| crystal | symmetry | case | method | remark | result | experimental value |
|---|---|---|---|---|---|---|
| C4H12Sn | Pnma | - | HSE06+D3(BJ) | doubtful | hole mass (harmonic mean over directions) 5.417 m_e | - |
| C5H12Cl2N2Pd | P212121, No. 19 | at p = 1.5 GPa | rVV10 | doubtful | hole mass (harmonic mean over directions) 3.934 m_e | - |
| NaAgGa2Se4 | I-42m | - | r2SCAN | doubtful | hole mass (harmonic mean over directions) 0.854 m_e | - |
| Zn3STe2 | P3m1, No. 156 | +1% strain along the [1-100] axis, no transverse cell relaxation | PBEsol+D3 | - | hole mass (harmonic mean over directions) 0.257 m_e | - |
| NaTiPO5 | C2/c, No. 15 | - | PBEsol | doubtful | hole mass (harmonic mean over directions) 1.354 m_e | - |
| YAlGeO5 | Pbam, No. 55 | - | r2SCAN | doubtful | hole mass (harmonic mean over directions) 1.739 m_e | - |
| YSc2In2N5 | C2/m, No. 12 | - | r2SCAN | - | hole mass (harmonic mean over directions) 0.573 m_e; energy relative to the Imm2 order -5.449 meV/atom | - |
| YSO | P1, No. 1 | - | r2SCAN | - | hole mass (harmonic mean over directions) 1.654 m_e | - |
| K2SiAs2 | Ibam, No. 72 | - | PBEsol+D3 | - | hole mass (harmonic mean over directions) 0.812 m_e | - |
| C8H5ClAs4 | P-1, No. 2 | - | LDA | doubtful | hole mass (harmonic mean over directions) 1.947 m_e | - |
| Nb2MoO8 | Cmm2, No. 35 | at p = 5 GPa | MS-PBEl | - | hole mass (harmonic mean over directions) 2.269 m_e | - |
| C6H18N8O6Se2 | P-1, No. 2 | - | r2SCAN+D3(BJ) | doubtful | hole mass (harmonic mean over directions) 8.730 m_e | - |
| C4H12F4O2Se2Sn2 | P-1, No. 2 | at p = 1.5 GPa | PBEsol+D3(BJ) | - | hole mass (harmonic mean over directions) 1.988 m_e | - |
| GaAlS2 | I4/mcm | - | r2SCAN | - | hole mass (harmonic mean over directions) 0.460 m_e | - |
| bismuth disulfide | C2/m, No. 12 | at p = 4 GPa | PBEsol | doubtful | hole mass (harmonic mean over directions) 0.304 m_e | - |
| C6H3Cl2NO2 | P21/m | - | AM05 | - | hole mass (harmonic mean over directions) 4.549 m_e | - |
| wurtz-kesterite Ag2ZnSiS4 | - | uniaxially strained by +1% along [001] | PBEsol+D3 | - | hole mass (harmonic mean over directions) 0.913 m_e | - |
| Ga5Al3Te3Se5 | P3m1 | at 2 GPa | rev-vdW-DF2 | doubtful: two programs disagree under rev-vdW-DF2 | hole mass (harmonic mean over directions) 0.249 m_e | - |
| wurtzite zinc telluride | P63mc, No. 186 | uniaxially strained by +1% along [11-20] | AM05 | - | hole mass (harmonic mean over directions) 0.239 m_e; energy relative to the unstrained cell 0.545 meV/atom; uniaxial stress, positive in tension 0.638 GPa | unstrained ZnTe (phase not stated): hole mass = 0.6 m_e (directional geometric average mass) |
| Cu4Mg2SiGeS8 | Amm2, No. 38 | - | r2SCAN | - | hole mass (harmonic mean over directions) 0.646 m_e | - |
| Mg2Cd3S2Te3 | R3m, No. 160 | - | r2SCAN | - | hole mass (harmonic mean over directions) 0.364 m_e | - |
| LaAuS2 | Pnnm, No. 58 | - | r2SCAN | doubtful | hole mass (harmonic mean over directions) 0.808 m_e | - |
| Li2YScS4 | P2/m, No. 10 | - | LMBJ | - | hole mass (harmonic mean over directions) 0.954 m_e | - |
| KAg2PCl6 | R3, No. 146 | - | r2SCAN+D3(BJ) | - | hole mass (harmonic mean over directions) 1.393 m_e | - |
| Sr2AsI | R-3m, No. 166 | - | mBJ | - | hole mass (harmonic mean over directions) 0.946 m_e | - |
| C2H10N2S5 | P21212, No. 18 | - | rVV10 | - | hole mass (harmonic mean over directions) 3.216 m_e | - |
| layered lithium niobite | - | uniaxially strained by -2.4% along [11-20] | TASK | - | hole mass (harmonic mean over directions) 0.674 m_e | - |
| CBrN | P4/nmm, No. 129 | - | HSE06+D3 | doubtful | hole mass (harmonic mean over directions) 2.769 m_e | - |
| CAtN | R3m, No. 160 | keeping the CIN lattice | HSE06+D3 | doubtful | hole mass (harmonic mean over directions) 1.069 m_e | - |
| Be4Mg2SeTe5 | Cm, No. 8 | - | mBJ | doubtful | hole mass (harmonic mean over directions) 0.485 m_e | - |
| alpha-cristobalite germanium(IV) oxide | - | uniaxially strained by -1.6% along [110] | LDA | - | hole mass (harmonic mean over directions) 2.266 m_e; energy relative to the unstrained cell 0.397 meV/atom; uniaxial stress, positive in tension -0.547 GPa | - |
| zirconium trisulphide | Cmcm, No. 63 | at p = 4.5 GPa | rMS-RPBEl | doubtful | hole mass (harmonic mean over directions) 1.553 m_e | ZrS3 (P21/m) at ambient pressure: hole mass = 0.87 m_e (along b, nano-ARPES) |